DFT results

Compound	Symmetry	experiment	Theory	Average volume per atom [Å³ per atom]
CaHfBr6	P-31m	-	r²SCAN+rVV10	34.0
Zr2Ni	C2/m	Zr2Ni (I4/mcm): volume = 18.47 Å³/atom (diffraction)	r2SCAN	18.8